First-principles data

Formula & Space group & Case & Method & Remark & Result & measured \\
\hline
NaRhTe2 & R-3m & - & r2SCAN & - & volume per atom 25.3 Å³ per atom & - \\
Zr2As2O & C2/m & - & PBEsol & - & Debye temperature derived from elastic moduli 359.0 K & - \\
MgBaTe2 & R3m & - & PET-MAD-S 1.6 (machine-learned potential) & - & elastic tensor component C44 24.10 GPa; Poisson's ratio νH in the Hill approximation 0.272; polycrystalline P-wave velocity 3.711 km/s; polycrystalline transverse sound velocity 2.077 km/s; Debye temperature derived from elastic moduli 212.6 K & - \\
SnHfO4 & Cmmm & at 5 GPa & PBEsol & without LO-TO splitting & top zone-centre optical mode 788 cm-1 & - \\
Mo5Ta3 & Fmmm & on the lattice of W3Mo5 & PBEsol & - & λ 0.253; mean free path le of conduction electrons at 300 K 19.01 nm & - \\
MgVO3 & Cmcm & -3% uniaxial strain along [001], other dimensions held & HISS & - & softest optical mode frequency at q = 0 (negative if unstable) 94.75 cm-1 & - \\
PbMg2GeP4 & I-4 & - & r2SCAN & - & softest optical mode frequency at q = 0 (negative if unstable) 82.15 cm-1 & - \\
orthorhombic perovskite TiMgO3 & - & - & PBEsol & - & ΔHf -2.97 eV/atom & TiMgO3 (R-3): formation enthalpy -1571.1 kJ/mol (298 K) \\
SnZrO4 & Cmmm & at 2 GPa & r2SCAN & - & softest optical mode frequency at q = 0 (negative if unstable) 115.4 cm-1 & - \\
ScGa3 & Fm-3m & - & PBEsol & - & volume per atom 17.9 Å³ per atom & ScGa3 (Pm-3m): volume 17.17 Å³/atom (diffraction) \\
CdMgO2 & R3m & - & r2SCAN & - & total-energy difference E − E_R-3m 96.64 meV/atom & - \\
AlCsTe2 & C2/c & - & r2SCAN & - & hole effective mass (harmonic mean over directions) 0.980 m₀ & - \\
Pb2RbCsF6 & Pm & - & TASK & - & theoretical smallest direct gap 6.053 eV & - \\
InCuNiZr & F-43m & - & HSE06 & - & theoretical energy gap 0.00 eV & - \\
GaIn3Se2S2 & R3m & +2% biaxial strain in the (0001) plane, other dimensions held & rev-vdW-DF2 & - & theoretical smallest direct gap 0.231 eV & - \\
SnSi3 & Imm2 & +1.6% uniaxial strain along [001] & HSE06 & without LO-TO splitting & top zone-centre optical mode 475 cm-1 & - \\
AgPdZr & P4/nmm & - & EAM (force field) & without LO-TO splitting & top zone-centre optical mode 201 cm-1 & - \\
SnMo4GeC2 & P-6m2 & - & HSE06 & - & electronic DOS in a window of about ±0.2 eV centered on the Fermi energy 0.452 states/eV per atom & - \\
CdHg2Zn3Te6 & P3m1 & - & r²SCANh & - & theoretical smallest direct gap 0.888 eV & - \\
NiLaCa2Sr & P4/mmm & -2.25% biaxial strain in the (100) plane & r2SCAN & without LO-TO splitting & top zone-centre optical mode 205 cm-1 & - \\
TiRuCN & I-4m2 & - & PET-MAD-S 1.6 (machine-learned potential) & - & softest optical mode frequency at q = 0 (negative if unstable) -62.66 cm-1 & - \\
IrSr2Ge & Amm2 & - & rSCAN & - & electronic DOS in a window of about ±0.2 eV centered on the Fermi energy 0.500 states/eV per atom; average Fermi velocity 4.253 10⁵ m/s & - \\
SrHfNbVO8 & Cm & - & HSE06 & - & theoretical energy gap 4.99 eV & - \\
Mo2AgLaO8 & I-4 & at 5 GPa & PBEsol & - & volume per atom 12.9 Å³ per atom & - \\
VInO4-III & - & +1.5% biaxial strain in the (100) plane, other dimensions held & r2SCAN & - & static dielectric constant 9.2 & - \\
Cu2La2GeSi & P4mm & - & optB88-vdW & - & electronic DOS in a window of about ±0.2 eV centered on the Fermi energy 0.550 states/eV per atom & - \\
Pt7Ni & Fm-3m & - & LDA & - & electronic DOS in a window of about ±0.2 eV centered on the Fermi energy 1.763 states/eV per atom; spin polarization near EF -24.91 %; largest local spin magnetic moment μ_spin 0.863 Bohr magnetons & - \\
AuC2N3 & Cmcm & -2.4% biaxial strain in the (001) plane & HSE06+D3 & without LO-TO splitting & top zone-centre optical mode 2527 cm-1 & - \\
NiIn4Cu2 & I4/mmm & - & SevenNet-0 (machine-learned potential) & - & elastic tensor component C44 22.40 GPa; Poisson's ratio νH in the Hill approximation 0.421; polycrystalline P-wave velocity 3.612 km/s; polycrystalline transverse sound velocity 1.335 km/s; Debye temperature derived from elastic moduli 170.2 K & - \\
LiAg2La3O6 & C2/m & - & PBEsol & doubtful & hole effective mass (harmonic mean over directions) 1.772 m₀ & - \\
Hg3CdSe4 & I-42m & - & HSE06 & - & theoretical energy gap 0.21 eV & - \\
Ta3V2 & R-3m & - & PBEsol+DMFT & - & largest long-lived d-shell local moment in the paramagnetic state 0.459 Bohr magnetons; largest equal-time local magnetic moment of any d shell 1.900 Bohr magnetons; QP mass enhancement 1.261 & - \\